SrCa2Cu3O6 in Cmmm, orthorhombic by GGA-PBE -> cell volume per atom 12.5 A^3/atom
24R-carborundum, ε_biax = -0.5% in the (0001) plane by GGA-PBEsol -> cell volume per atom 10.3 A^3/atom; vs measured: unstrained SiC (24-layer polytype, R3m): volume 10.37 Å³/atom (diffraction)
MnCoNi2 in Pmmm, orthorhombic, uniaxial strain ε = -2% along [100] by SevenNet-l3i5 (machine-learned potential) -> cell volume per atom 11.2 A^3/atom
NbMoAs4 in Cm, monoclinic, uniaxial strain ε = +1.2% along [010] by GGA-PBEsol -> cell volume per atom 17.6 A^3/atom
Sb2Se2Te in R-3m, +2% biaxial strain in the (0001) plane by PBE+D3(BJ) -> cell volume per atom 28.3 A^3/atom; vs measured: unstrained Sb2Se2Te (R3m): volume 28.79 Å³/atom (diffraction)
AlIn2GaO6 in R3 by r²SCAN -> cell volume per atom 10.8 A^3/atom
Pt3Pd2Ni2 in R3m, rhombohedral by EAM (force field) -> cell volume per atom 14.0 A^3/atom
TiSn3S7Te in R3m, rhombohedral, ε_biax = -1.5% in the (0001) plane by GGA-PBE -> cell volume per atom 24.3 A^3/atom
ditantalum pentoxide (Ta2O5) in I4/mmm, tetragonal by DFT-LDA -> cell volume per atom 18.3 A^3/atom; vs measured: Ta2O5 (Pmmm): volume 12.73 Å³/atom (diffraction)
rutile (titanium(IV) oxide), uniaxial strain ε = +2% along [001] by Buckingham (force field) -> cell volume per atom 10.2 A^3/atom; vs measured: unstrained TiO2 (P42/mnm): volume 10.41 Å³/atom (diffraction)
Ti2CuAl in P4/mmm, -0.5% biaxial strain in the (001) plane by EAM (force field) -> cell volume per atom 16.0 A^3/atom
SiO2 in P6222, +1% biaxial strain in the (0001) plane by BKS (force field) -> cell volume per atom 13.9 A^3/atom; vs measured: unstrained SiO2 (P6222): volume 13.23 Å³/atom (diffraction)